{"formula": "Pd(100) exposed to Au at a flux of 0.001 ML/s at 273 K", "xc": "PBE hop and exchange barriers with kinetic Monte Carlo", "atoms swapped into the seed [%]": 0.0}
{"formula": "orthorhombic CaDySi", "sg": "Pnma", "xc": "DFT (r2SCAN)", "formation energy [eV per atom]": -0.53}
{"formula": "trigonal Hf2N3Nb", "sg": "P-3m1", "xc": "DFT (r2SCAN)", "formation energy [eV per atom]": -1.64}
{"formula": "delta-H2Y", "xc": "r2SCAN+rVV10", "formation energy [eV per atom]": -0.82, "expt.": "formation enthalpy -0.781 eV/atom (298.15 K)"}
{"formula": "tin-doped Al32Ga16N48 subjected to −1% strain", "xc": "VASP (PBEsol, Makov-Payne)", "(+/−) depth [eV]": 0.0641, "correlation energy U [eV]": -0.0329, "optical ionisation energy [eV]": 1.35}
{"formula": "orthorhombic Cd4STe3", "sg": "Pmm2", "xc": "r2SCAN+rVV10", "density [g/cm³]": 5.62, "energy above competing phases [meV/atom]": 21, "cohesive energy [eV/atom]": 2.55}
{"formula": "orthorhombic Mo2NbRe(011) surface", "sg": "Immm", "xc": "r2SCAN+rVV10", "surface energy [J/m²]": 3.70}
{"formula": "α-Al2O3", "xc": "DD-r2SCANH", "calculated band gap [eV]": 10.24, "expt.": "band gap 8.75 eV (α, corundum)"}
{"formula": "HfN-gated stack of 2.5-nm-thick HfO2 on 0.5-nm-thick SiO2 containing 3 oxygen-plane C, 2 contact-plane W and 1 second-plane C", "xc": "drift-diffusion with the PBEsol/HSE06 barrier", "threshold voltage [V]": 0.235, "channel charge [10¹²/cm²]": 7.47}
{"formula": "trigonal CsInO6Zr2", "sg": "P-31m", "xc": "hybrid DFT (HSE06)", "calculated band gap [eV]": 5.44}
{"formula": "orthorhombic Ge2Pt(110) surface", "sg": "Pnnm", "xc": "DFT (PBE)", "surface energy [J/m²]": 0.78}
{"formula": "Na-doped SnSe (10^18.68 cm⁻³) grown at 340 °C with an anion share of 1", "xc": "HSE (33% exact exchange) defect energies in mass action", "log10 of the holes per cm³": 18.70, "log10 of the compensating charge per cm³": 13.03, "supersaturation [eV]": -0.0705}
{"formula": "Na3RhCl6", "sg": "P-31c", "xc": "hybrid DFT (HSE06)", "calculated least direct gap [eV]": 3.64}
{"formula": "orthorhombic GeLa2Ru2(001) surface", "sg": "Immm", "xc": "DFT (r2SCAN)", "surface energy [J/m²]": 0.84}
{"formula": "ZSM-22-type SiO2 (TON) with 2 CF2 linkages", "xc": "Our DFT code (PBE-D4)", "stiffness under even strain [GPa]": 28.9, "refractive index": 1.462, "static permittivity": 3.69}
{"formula": "ZnTe, doped with 10^20.4 cm⁻³ Li and 10^20.2 cm⁻³ Al, grown at 1000 °C with anion share 0.95", "xc": "HSE (33% exact exchange) defect energies in mass action", "log10 of the holes per cm³": 19.28}
{"formula": "delafossite LaCuO2", "sg": "R-3m", "xc": "DFT (r2SCAN)", "volume [Å³ per atom]": 18.1, "expt.": "volume 18.10 Å³/atom (diffraction)"}
{"formula": "orthorhombic Bi3Ni2PdY3", "sg": "Pmm2", "xc": "r2SCAN+rVV10", "net magnetic moment [μB per atom]": 0.00}
{"formula": "lone Si in polar HfO2 at Δμ(O) = −2 eV", "xc": "Our DFT code (r2SCAN, Freysoldt)", "remark": "Fermi level 2 eV below the conduction edge", "formation energy [eV]": 2.20}
{"formula": "tetragonal F8PbTh", "sg": "P-4", "xc": "r2SCAN+rVV10", "volume [Å³ per atom]": 12.5}
{"formula": "orthorhombic CDyRe2Si", "sg": "Cmcm", "xc": "DFT (r2SCAN)", "formation energy [eV per atom]": -0.55}
{"formula": "Mg2Au3PaO6", "sg": "C2/m", "xc": "hybrid DFT (HSE06)", "calculated least direct gap [eV]": 2.96}
{"formula": "tetragonal Mg2Sc", "sg": "P4/nmm", "xc": "DFT (r2SCAN)", "volume [Å³ per atom]": 23.3}
{"formula": "monoclinic AlBaF5", "sg": "P21", "xc": "DFT (r2SCAN)", "volume [Å³ per atom]": 13.3, "expt.": "AlBaF5 (P212121): volume 13.55 Å³/atom (diffraction)"}
{"formula": "YPS4", "sg": "P-1", "case": "(010) surface", "xc": "r2SCAN+rVV10", "surface energy [J/m²]": 0.24}
{"formula": "orthorhombic GePtRh(210) surface", "sg": "Pnma", "xc": "DFT (r2SCAN)", "surface energy [J/m²]": 1.82}
{"formula": "Ge-doped GaAs (1×10¹³ cm⁻³) under +0.3% strain", "xc": "VASP (r2SCAN)", "binding energy [meV]": 28.2, "rms radius [nm]": 3.53, "freeze-out temperature [K]": 36.0}
{"formula": "trigonal LiRhSe2", "sg": "P-3m1", "xc": "the study of doping limits (r2SCAN, against HSE06's band edges)", "p-type doping limit above the valence-band top [eV]": -0.68, "n-type doping limit below the conduction-band bottom [eV]": 0.41}
{"formula": "monoclinic Be3Po2Te2Zn(100) surface", "sg": "Pm", "xc": "band alignment in G0W0 (on r2SCAN's bands)", "ionisation energy by G0W0 [eV]": 5.72, "electron affinity by G0W0 at the most stable face [eV]": 3.34}
{"formula": "BaSbS3", "sg": "P21/c", "xc": "r2SCAN+rVV10", "density [g/cm³]": 4.28, "energy above competing phases [meV/atom]": 32, "cohesive energy [eV/atom]": 4.05}
{"formula": "rhombohedral Mo6S8Sb(01-12) surface", "sg": "R-3", "xc": "DFT (r2SCAN)", "surface energy [J/m²]": 0.50}
{"formula": "La3Cu2Si4", "sg": "P-62m", "xc": "DFT (r2SCAN)", "volume [Å³ per atom]": 21.5}